{"compound": "V₄KO₁₀", "space_group": "Cmcm", "experimental value": "volume = 13.26 Å³/atom (diffraction)", "method": "r²SCANh", "V/N [Å³ per atom]": 13.1}
{"compound": "FeK₂Ge₃Se₈", "space_group": "P2₁", "method": "PBE", "lattice parameter a [Å]": 7.553, "cell parameter along the b axis [Å]": 12.901, "c-axis length [Å]": 17.872, "beta [deg]": 96.88}